{"compound": "ZrTa2HfSi4", "space_group": "Pmm2, No. 25", "system": "(001) biaxial strain, ε = +1%", "method": "r²SCAN", "a [angstrom]": 3.071, "unit-cell parameter b [angstrom]": 8.592, "c lattice constant [angstrom]": 5.152, "density [g/cc]": 9.087, "average nearest-neighbor distance ⟨d_NN⟩ [angstrom]": 2.732, "distance from hafnium to the closest atom in its first coordination shell [angstrom]": 2.822}
{"compound": "Nb4BCS2", "space_group": "P-3m1, No. 164", "method": "PBEsol", "electronic density of states near the Fermi level (within about 0.2 eV) [states/eV per atom]": 0.410}
{"compound": "hcp Cd", "system": "(10-10) biaxial strain, ε = -4.5%", "method": "CHGNet 0.3.0 (machine-learned potential)", "remark": "without LO-TO splitting", "ω_max(Γ) [cm⁻¹]": 56}
{"compound": "NbTaNa2O6", "space_group": "R3, No. 146", "method": "PBEsol", "V/N [A^3/atom]": 12}
{"compound": "H3TeCCl3", "space_group": "P2_1/c, No. 14", "system": "-2% uniaxial deformation along [010]", "method": "r2SCAN+D3(BJ)", "V/N [A^3/atom]": 18, "experiment": "unstrained H3TeCCl3 (P21/c): volume 18.84 Å³/atom (diffraction)"}
{"compound": "WSe2", "system": "nanosheet, ε_biax = +4% in plane", "method": "PBE", "ionization potential [eV]": 5.2}
{"compound": "WN", "space_group": "P6_3mc, No. 186", "method": "PET-OMAD-S (machine-learned potential)", "lowest zone-centre optic mode frequency (negative when imaginary) [cm⁻¹]": 90.67}
{"compound": "In2O3", "space_group": "C2/c, No. 15", "method": "GLLB-SC", "calculated lowest direct bandgap [eV]": 3.224, "experiment": "In2O3 (Ia-3): optical gap 3.7 eV (roughly, the onset of strong absorption, above a weak onset, at an unstated temperature)"}
{"compound": "RbPbI2Br", "space_group": "Pmmm", "system": "at 6 GPa", "method": "revTPSS", "calculated VBM–CBM gap [eV]": 1.1}
{"compound": "Ni13Y3B2", "space_group": "P6/mmm, No. 191", "method": "LDA (VWN)", "calculated VBM–CBM gap [eV]": 0.0}
{"compound": "Ga3PAs2", "space_group": "Cm", "system": "+2% uniaxial strain along [010]", "method": "GLLB-SC", "calculated lowest direct bandgap [eV]": 0.986}
{"compound": "Re2Se3Te", "system": "nanosheet", "method": "rSCAN", "remark": "doubtful", "workfunction [eV]": 4.5}
{"compound": "CdSiNSb", "space_group": "P3m1, No. 156", "system": "at p = 1.5 GPa", "method": "r²SCAN", "a [angstrom]": 3.854, "c lattice constant [angstrom]": 6.468, "density [g/cc]": 5.513, "average nearest-neighbor distance ⟨d_NN⟩ [angstrom]": 2.066, "distance from antimony to the closest atom in its first coordination shell [angstrom]": 2.563, "longest Sb–neighbour distance in the first coordination sphere [angstrom]": 2.855}
{"compound": "Ni4Lu3YSb4", "space_group": "P-43m, No. 215", "system": "at p = 12 GPa", "method": "r²SCAN", "electron band mass [m_e]": 0.68}
{"compound": "TiZrCa2O4S2", "space_group": "I4mm, No. 107", "system": "at the lattice parameters of Pb2ZrTiO4S2", "method": "LDA", "remark": "without LO-TO splitting", "ω_max(Γ) [cm⁻¹]": 716}
{"compound": "MoWO6", "space_group": "P4mm, No. 99", "system": "(001) biaxial strain, ε = -2.4%", "method": "PBEsol", "energy difference ΔE with respect to the unstrained lattice [meV atom⁻¹]": 21.18, "average in-plane stress (σ_xx + σ_yy)/2 (tensile > 0) [GPa]": -9.598}